1. Ga₂AsSb [#25], +2.4% biaxial strain in the (100) plane: PBE d_max from As to its first coordination shell 2.573 Å, strain component in the direction normal to (100) -1.153 %
2. GaAlN₂ [#156]: PBEsol hole eff. mass (directional harmonic avg.) 0.678 m_e
3. La2RuAlO6 [I4/m]: MACE-MPA-0 (machine-learned potential) lowest zone-centre optic mode frequency (negative when imaginary) -96.39 1/cm
4. TbNiAu2Cu8 [P63/mmc]: PBE cell parameter a 4.960 Å, cell parameter along the c axis 16.05 Å
5. Sr2ZrRuO6 [P4/mmm]: LDA (remark: doubtful) volume per atom 13 A^3/atom
6. hcp Co [P63/mmc]: vdW-DF average DOS within approximately ±0.2 eV of the Fermi level 0.942 states/eV per atom, spin polarisation near the Fermi level -68.25 %, largest single-site spin moment (m_max) 1.608 μB; vs lab value: ordered moment 1.71 μB (powder, for Co)
7. GeSb [Fm-3m], +1% biaxial strain in the (001) plane: PBE crystallographic density D_x 6.430 g/cm³, nearest-neighbor distance averaged over all atoms 2.905 Å, minimum distance from Ge to its nearest neighbors 2.905 Å, d_max from Ge to its first coordination shell 2.940 Å, strain component in the direction normal to (001) -0.209 %
8. CrPtAs [#189]: SevenNet-0 (machine-learned potential) (remark: without LO-TO splitting) top zone-centre optical mode 229 1/cm